Calculated properties

We ran DFT-PBEsol on a two-dimensional (2D) nanosheet of Sb$_2$Se$_3$ and found that its mean distance to the closest neighbouring atom is 2.819 Å, its z$_{max}$ − z$_{min}$ of the atomic positions is 6.844 Å, its a-axis length is 3.997 Å and its mean first-shell distance ⟨R⟩ for the Se site is 2.876 Å.
We ran PET-MAD-S 1.6 (machine-learned potential) on TiGe (P6$_3$/mmc, no. 194) and found that its V/N is 22 Å³/atom.
Experimentally, unstrained KBe2BO3F2 (R32) has a = 4.427, c = 18.744 Å and a density of 2.4 g/cm³ (single crystal). We ran DFT-PBEsol on KBe$_2$BO$_3$F$_2$ (R32, no. 155) (+0.8% [11$\bar{2}$0] uniaxial strain) and found that its c is 18.74 Å, its mass per unit volume is 2.391 g/cm3, its mean distance to the closest neighbouring atom is 1.598 Å, its d$_{min}$(B–first shell) is 1.376 Å, its distance from B to its farthest first-shell neighbor is 1.377 Å and its strain averaged over the two transverse directions is -0.276 %.
In experiments on unstrained Fe3O4 (Fd-3m), the volume is 10.56 Å³/atom (diffraction). We ran DFT-PBEsol on Fe$_3$O$_4$ (Fd$\bar{3}$m, no. 227) (under biaxial strain of -1.6% in the (110) plane) (remark: not the ground state) and found that its V/N is 9 Å³/atom.
When CuInGeSe$_4$ (I$\bar{4}$, no. 82) (under biaxial strain of -2% in the (001) plane) is calculated with PBE+D3(BJ), the V/N is 25 Å³/atom.
When SiSn (Pmma) is calculated with GFN1-xTB (tight binding) (remark: without LO-TO splitting), the maximum zone-center phonon frequency (no LO-TO splitting) is 460 1/cm.
When GaCu2InO4 (P-3m1) is calculated with MACE-MPA-0 (machine-learned potential), the elastic constant C$_{44}$ is 27.28 GPa, the polycrystalline Poisson's ratio ν (Hill average) is 0.347, the v$_L$ (polycrystal) is 5.579 km/s, the transverse sound velocity v$_t$ of the polycrystalline aggregate is 2.697 km/s and the elastic Debye temperature θ$_D$ is 384.4 K.
When WTiO$_4$ (I$\bar{4}$m2, no. 119) (under biaxial strain of +3% in the (001) plane) is calculated with DFT-r2SCAN, the a-axis length is 4.028 Å, the c is 8.547 Å, the mass per unit volume is 7.081 g/cm3, the mean distance to the closest neighbouring atom is 2.016 Å, the d$_{min}$(Ti–first shell) is 2.018 Å and the distance from Ti to its farthest first-shell neighbor is 2.067 Å.
When ZrPt$_2$Se$_6$ (P$\bar{3}$m1, no. 164) (-1% [1$\bar{1}$00] uniaxial strain) is calculated with GFN1-xTB (tight binding) (remark: doubtful: it relaxed to a cell whose proportions differ from the given one's by over 8%), the V/N is 20 Å³/atom.
Measurements on Mg0.5Zn0.5O (alloy) find a band gap of 4.5 eV (film, metastable solid solution). We ran GW (G₀W₀@PBE) on MgZnO2 (I-42d) and found that its theoretical band gap is 3.8 eV.
We ran DFT (LDA) on Ba$_2$AlNbO$_6$ (P4/mmm, no. 123) (remark: doubtful) and found that its electron band mass is 0.42 mₑ.
In the lab, unstrained CdP2 (P43212) shows a band gap of 2.06 eV (single crystal, 300 K). When CdP$_2$ (I4$_1$22, no. 98) (+4.5% shear deformation between [110] and [001]) is calculated with GLLB-SC, the theoretical min. direct gap is 2.021 eV.
We ran vdW-DF-C09 on orthorhombic La$_2$TiO$_5$ (under biaxial strain of +2% in the (010) plane, other dimensions fixed) and found that its theoretical min. direct gap is 3.518 eV.
When WMoO6 (P6/mmm) is calculated with DFT-PBEsol, the a-axis length is 7.393 Å, the c is 7.599 Å, the mass per unit volume is 5.204 g/cm3 and the mean distance to the closest neighbouring atom is 1.900 Å.
We ran DFT-PBE on V$_2$WC$_3$ (I4/mmm, no. 139) (lattice fixed to that of Ta$_2$WC$_3$) and found that its mean distance to the closest neighbouring atom is 2.144 Å and its mean distance d$_{avg}$ of the 6 nearest atoms from the V site is 2.222 Å.
When ThOs$_2$B$_2$ (Fddd, no. 70) (under biaxial strain of +1.5% in the (010) plane, other dimensions fixed) is calculated with SevenNet-l3i5 (machine-learned potential) (remark: without LO-TO splitting), the maximum zone-center phonon frequency (no LO-TO splitting) is 768 1/cm.
We ran PET-OMat-S (machine-learned potential) on RuCo$_2$NiSi$_8$ (R3m, no. 160) (under biaxial strain of -2% in the (10$\bar{1}$0) plane) and found that its V/N is 13 Å³/atom.
We ran WC on Fe$_2$Pt (R32, no. 155) (lattice fixed to that of Ru$_2$Pt) and found that its magnetization M is 1.9 μB/atom.
When HfNbCSi (R3m, no. 160) is calculated with DFT-PBE, the mass per unit volume is 8.659 g/cm3, the mean distance to the closest neighbouring atom is 2.355 Å, the a-axis length is 3.222 Å, the c is 19.93 Å and the mean distance d$_{avg}$ of the 3 nearest atoms from the Hf site is 2.255 Å.
We ran DFT-r2SCAN on β-Co (NSP calculation) (remark: doubtful: it includes the strain energy of another functional's geometry) and found that its energy relative to the ferromagnetically initialized state is 480.0 meV per Co atom.
When HfNi$_{12}$Ga$_3$ (P4/mmm, no. 123) is calculated with DFT-PBE, the maximum spin magnetic moment on a single atom is 0.300 Bohr magnetons.
In the lab, MgSe (zinc blende, F-43m) shows a band gap of 4.05 eV (300 K). We ran DFT-HSE06 on B4 MgSe and found that its theoretical band gap is 3.7 eV.
When PbSnCl$_4$ (C2/m, no. 12) is calculated with rev-vdW-DF2, the a-axis length is 10.76 Å, the b is 4.433 Å, the c is 7.680 Å, the mass per unit volume is 4.367 g/cm3, the mean distance to the closest neighbouring atom is 2.897 Å and the conventional-cell β is 103.8 deg.
When ordered Ta$_{0.5}$Nb$_{0.5}$P$_2$ (Cm, no. 8) (+3.6% [100] uniaxial strain) is calculated with AM05, the V/N is 16 Å³/atom.